Within MS-PBEl, Sc2GeN [P6_3/mmc, #194] is found to have a mean atomic volume of 16 A^3/atom. Within PBEsol, Sn2GePb5 [Pm, #6] (+3% biaxial strain parallel to (001)) is found to have a frequency of the lowest Γ-point optical mode (negative values denote imaginary frequencies) of 13.44 cm^-1. Within r2SCAN, BeCdHgSe3 [Cm, #8] is found to have an E_form of -0.6 eV atom⁻¹. GaAl2As3 [Immm, #71] was studied in PET-OMAD-S (machine-learned potential), where its B0 equals 78 GPa. HfNiCuAl [Imm2, #44] was studied in HSE06, where its mean atomic volume equals 14 A^3/atom. CoGa2 [P4/mmm] (+1% biaxial strain in the (110) plane) was studied in r2SCAN, where its calculated band gap equals 0.0 eV. Within LDA, CuZn3Te4 [P-43m, #215] is found to have a D(E) averaged from about 0.2 eV below to about 0.2 eV above EF of 0.462 states/eV per atom. CdCuZn2 [P4/mmm, #123] was studied in HSE03, where its calculated band gap equals 0.0 eV. Within PBEsol, Ti2FeIr2PdAl2 [P-4m2, #115] (+2% biaxial strain parallel to (001)) is found to have a frequency of the lowest Γ-point optical mode (negative values denote imaginary frequencies) of 102.8 cm^-1. NaLi2BrI2 [I4/mmm, #139] (at a pressure of 4 GPa) was studied in r2SCAN (remark: without LO-TO splitting), where its highest optical phonon frequency at Γ equals 223 cm^-1. ordered Ba0.5Sr0.5F [R-3m, #166] (+1.5% biaxial strain parallel to (0001)) was studied in r2SCAN+SOC (remark: doubtful), where its average Fermi velocity equals 2.736 10⁵ m/s. CuGeF6 [P-1, #2] (-0.5% biaxial strain parallel to (001)) was studied in MS-B86bl, where its maximum site-projected spin moment equals 0.808 μ_B. Within r2SCAN, ordered In1.5Al0.5O3 [P-6m2, #187] ([11-20] axis strained by +1.6%, remaining dimensions unchanged) is found to have an energy relative to the unstrained structure of 2.299 meV/atom and a tension-positive uniaxial stress of 4.177 GPa. LaPd2Au2Ag [Imm2, #44] was studied in PBEsol, where its D(E) averaged from about 0.4 eV below to about 0.4 eV above EF equals 0.255 states/eV per atom and its highest Gamma-point phonon wavenumber of the calculated cell equals 252.2 cm^-1. α-Ta2C [P-3m1] (-0.8% biaxial strain in the (11-20) plane) was studied in HSE06, where its D(E) averaged from about 0.2 eV below to about 0.2 eV above EF equals 0.205 states/eV per atom, its energy relative to the unstrained structure equals 2.882 meV/atom and its mean in-plane stress (negative in compression) equals -4.453 GPa. H-phase Ti2AlN (applied [0001]–[11-20] shear of +1.12%) was studied in PBEsol, where its bulk resistivity at room temperature equals 18 micro-ohm cm. Experiment gives unstrained Ti2AlN (P63/mmc) a resistivity of 25 μΩ cm (ceramic). Within rSCAN, NbTiCN [R3m, #160] (at a pressure of 7.5 GPa) is found to have a D(E) averaged from about 0.2 eV below to about 0.2 eV above EF of 0.328 states/eV per atom and an average Fermi velocity of 6.628 10⁵ m/s. Within PET-OMAD-S (machine-learned potential), BaMgSi [Pnma] is found to have a mean atomic volume of 27 A^3/atom. When BaMgSi (P4/nmm) is measured, the volume is 27.88 Å³/atom (diffraction). Ag2Cu3 [R-3m, #166] was studied in EAM (force field), where its C44 equals 23.27 GPa, its ν (Hill average) equals 0.368, its longitudinal wave velocity of the polycrystalline aggregate equals 4.196 km s⁻¹, its polycrystalline transverse sound velocity equals 1.919 km s⁻¹ and its Debye temperature from elastic constants equals 259.2 K. Within HSE03, V4InZnC2 [P-6m2] is found to have a D(E) averaged from about 0.2 eV below to about 0.2 eV above EF of 0.374 states/eV per atom. Within GW (G0W0@HSE06), tetragonal potassium azide is found to have a calculated direct gap Eg,dir of 7.779 eV. Within r2SCAN, Ta3Nb2Au [P4/mmm, #123] is found to have a mean atomic volume of 18 A^3/atom. Within PBEsol, sodium tetrachloroindate (NaInCl4) [I-4, #82] is found to have a calculated band gap of 3.7 eV. BiAlO3 [Cm, #8] was studied in r2SCAN-L, where its mean atomic volume equals 12 A^3/atom. Within HSE06, Lu3InC6N12 [R3] is found to have a VRH shear modulus G of 28.48 GPa, an isotropic Young's modulus in the Voigt–Reuss–Hill (VRH) scheme of 76.75 GPa, a highest Gamma-point phonon wavenumber of the calculated cell of 2306 cm^-1, a ΔE_mix vs. R-3c Lu2C3N6 and R-3c In2C3N6 of 4.889 meV/atom, a ν (Hill average) of 0.347 and a longitudinal wave velocity of the polycrystalline aggregate of 5.266 km s⁻¹. Sb4Se3 [R-3m, #166] (at a pressure of 1 GPa) was studied in r2SCAN+D3(BJ), where its frequency of the lowest Γ-point optical mode (negative values denote imaginary frequencies) equals 31.26 cm^-1. Ni2AuGa [P4/mmm, #123] was studied in r2SCAN-L, where its D(E) averaged from about 0.2 eV below to about 0.2 eV above EF equals 0.477 states/eV per atom and its average Fermi velocity equals 2.174 10⁵ m/s. Within LDA, ScZrF6 [Fm-3m, #225] is found to have a mean atomic volume of 17 A^3/atom. A15 Nb3Te was studied in PET-OMAD-S (machine-learned potential), where its longitudinal wave velocity of the polycrystalline aggregate equals 5.612 km s⁻¹, its polycrystalline transverse sound velocity equals 3.140 km s⁻¹ and its Debye temperature from elastic constants equals 397.7 K. Within HSE06, Nb3MoC2N2 [Pmm2, #25] is found to have a calculated band gap of 0.0 eV. Y2FeZnC [P4/mmm] was studied in PBEsol+SOC, where its D(E) averaged from about 0.4 eV below to about 0.4 eV above EF equals 0.487 states/eV per atom. Fe2AlSi [P4/mmm] (-3.6% biaxial strain in the (100) plane) was studied in PBEsol, where its frequency of the lowest Γ-point optical mode (negative values denote imaginary frequencies) equals 232.9 cm^-1.